Simulation summary

Calculations on a sheet of BiSbSeTe2 with r²SCAN yield a cell parameter a of 4.263 Å, a nearest-neighbor distance averaged over all atoms of 3.020 Å and a height difference Δz between the highest and lowest atoms of 7.152 Å. With PBE+U, we obtain for Li$_4$Cu$_3$FeF$_{12}$ (P$\bar{1}$) a cell parameter a of 5.237 Å, a cell length b of 5.242 Å and a c-axis length of 7.979 Å. Calculations on an atomically thin sheet of MoReSe$_4$ with PBE yield a cell parameter a of 3.242 Å, a cell length b of 5.789 Å, a nearest-neighbor distance averaged over all atoms of 2.524 Å and a height difference Δz between the highest and lowest atoms of 3.579 Å. Calculations on titania-II (Pbcn) (+0.5% uniaxial strain parallel to [001]) with LDA yield a cell parameter a of 4.495 Å, a cell length b of 5.440 Å, a c-axis length of 4.878 Å, a density ρ of 4.447 g/cm^3, a nearest-neighbor distance averaged over all atoms of 1.865 Å and a shortest O nearest-neighbour distance of 1.865 Å. Experiment gives TiO2 (Pbcn) a = 4.531, b = 5.501, c = 4.906 Å (powder, on the paper's own axes). Experiment gives unstrained TiO2 (srilankite, Pbcn) a density of 4.37 g/cm³. With PBEsol, we obtain for ordered Sn$_{0.5}$Si$_{0.5}$O$_2$ (P2) (biaxially strained by +0.8% in the (010) plane) a cell parameter a of 5.785 Å, a cell length b of 5.231 Å, a c-axis length of 8.468 Å, a density ρ of 4.139 g/cm^3, a nearest-neighbor distance averaged over all atoms of 1.720 Å and a shortest Si nearest-neighbour distance of 1.625 Å. Calculations on CoSbO3 (P4mm) (+0.8% biaxial strain in the (001) plane) with rev-vdW-DF2 yield a cell parameter a of 3.674 Å, a c-axis length of 4.694 Å, a density ρ of 5.993 g/cm^3, a nearest-neighbor distance averaged over all atoms of 1.936 Å, a shortest O nearest-neighbour distance of 1.755 Å and a distance from O to its farthest first-shell neighbor of 2.206 Å. Calculations on K2PbSnBr6 (P4/m) (at 4 GPa) with LDA yield a cell parameter a of 7.436 Å, a c-axis length of 5.569 Å, a density ρ of 4.765 g/cm^3 and a nearest-neighbor distance averaged over all atoms of 2.869 Å. With PBE, we obtain for Ta3VO8 (P2/m) (+2% biaxial strain in the (001) plane) a cell parameter a of 4.931 Å, a cell length b of 3.060 Å, a c-axis length of 9.472 Å, a density ρ of 8.387 g/cm^3, a nearest-neighbor distance averaged over all atoms of 1.996 Å and a shortest Ta nearest-neighbour distance of 1.907 Å. Calculations on GeSiCSn (Cm) (at 5 gigapascals) with r²SCAN yield a cell parameter a of 12.99 Å, a cell length b of 3.079 Å, a c-axis length of 6.997 Å, a density ρ of 5.624 g/cm^3, a nearest-neighbor distance averaged over all atoms of 2.070 Å and a shortest Ge nearest-neighbour distance of 2.374 Å. Calculations on La$_2$ScBiO$_6$ (P4/mmm) (at 3 gigapascals) with PBEsol yield a cell parameter a of 4.179 Å, a c-axis length of 8.365 Å, a density ρ of 7.134 g/cm^3, a nearest-neighbor distance averaged over all atoms of 2.196 Å and a mean bond length between the Bi site and its 6 nearest neighbours of 2.130 Å. Calculations on TiMoH (Cm) (biaxially strained by -1.6% in the (100) plane) with PBE yield a cell parameter a of 4.882 Å, a cell length b of 3.096 Å, a c-axis length of 4.503 Å, a density ρ of 7.112 g/cm^3, a nearest-neighbor distance averaged over all atoms of 1.859 Å and a shortest Ti nearest-neighbour distance of 1.893 Å. Calculations on TiSnS$_4$ (Cm) with r2SCAN+D3(BJ) yield a cell parameter a of 24.15 Å, a cell length b of 3.531 Å, a c-axis length of 6.229 Å, a density ρ of 3.815 g/cm^3, a nearest-neighbor distance averaged over all atoms of 2.466 Å and a conventional-cell β of 104.9 °. With PBE, we obtain for Sc$_2$AlN$_3$ (I4/mmm) (+3% uniaxial strain parallel to [110]) a cell parameter a of 3.164 Å, a c-axis length of 12.97 Å, a density ρ of 4.067 g/cm^3, a nearest-neighbor distance averaged over all atoms of 2.086 Å, a shortest N nearest-neighbour distance of 2.063 Å and a distance from N to its farthest first-shell neighbor of 2.312 Å. Calculations on Mn$_3$Co$_3$S$_8$ (R$\bar{3}$m) (biaxially strained by -1.2% in the (0001) plane) with PBE yield a cell parameter a of 6.644 Å, a c-axis length of 16.78 Å, a density ρ of 4.646 g/cm^3, a nearest-neighbor distance averaged over all atoms of 2.190 Å, a shortest Mn nearest-neighbour distance of 2.333 Å and a distance from Mn to its farthest first-shell neighbor of 2.344 Å. Calculations on FeNiB$_2$ (Amm2) with PBE yield a cell parameter a of 2.995 Å, a cell length b of 2.924 Å, a c-axis length of 7.354 Å, a density ρ of 7.022 g/cm^3 and a nearest-neighbor distance averaged over all atoms of 1.964 Å. Calculations on GeSi$_2$O$_6$ (C222) with LDA yield a cell parameter a of 5.130 Å, a cell length b of 9.002 Å, a c-axis length of 5.663 Å, a density ρ of 2.855 g/cm^3 and a nearest-neighbor distance averaged over all atoms of 1.628 Å.